We ran r²SCAN on PtAg3 (I4/mmm) and found that its unit-cell parameter a is 4.081 Å and its unit-cell parameter c is 7.991 Å.
When Mo on the Ta site in TaRuPt2 (P4/mmm) (1/8 substitution) is calculated with r²SCAN, the unit-cell parameter a is 3.858 Å, the unit-cell parameter c is 4.049 Å, the average bond length at the dopant site (12 nearest neighbors) is 2.755 Å and the change in average atomic volume is -0.239 %.
We ran r²SCAN on AgIn5Te8 (P-42m) and found that its unit-cell parameter a is 6.286 Å and its unit-cell parameter c is 12.76 Å. Experimentally, AgIn5Te8 (P-42m) has a = 6.195, c = 12.419 Å (powder X-ray diffraction).
When BiSeCl (P2_1/m) is calculated with rVV10, the unit-cell parameter a is 5.985 Å, the b-axis length is 4.171 Å, the unit-cell parameter c is 7.292 Å, the D_calc is 5.901 g cm⁻³, the mean distance to the closest neighbouring atom is 2.906 Å and the mean separation ⟨d⟩ between bismuth and its 6 closest neighbors is 2.933 Å.
When Li on the Zn site in La2ZnPtO6 (C2/m) (1/4 substitution) is calculated with r²SCAN, the unit-cell parameter a is 9.738 Å, the b-axis length is 5.541 Å, the unit-cell parameter c is 5.677 Å, the average bond length at the dopant site (6 nearest neighbors) is 2.063 Å and the change in average atomic volume is -0.720 %.
When SrY4Se5 (R-3m) is calculated with r²SCAN, the unit-cell parameter a is 4.141 Å and the unit-cell parameter c is 50.56 Å.
When Ga on the Cd site (site 1 of 3) in ordered Cd0.75Hg0.25Se (Pm) (1/12 substitution) is calculated with r²SCAN, the unit-cell parameter a is 7.021 Å, the b-axis length is 4.374 Å, the unit-cell parameter c is 7.536 Å, the average bond length at the dopant site (4 nearest neighbors) is 2.481 Å and the change in average atomic volume is -0.379 %.
We ran r²SCAN on Al on the Zn site in B2 YZn (Pm-3m) (1/16 substitution) and found that its unit-cell parameter a is 3.569 Å, its average bond length at the dopant site (8 nearest neighbors) is 3.121 Å and its change in average atomic volume is 0.215 %.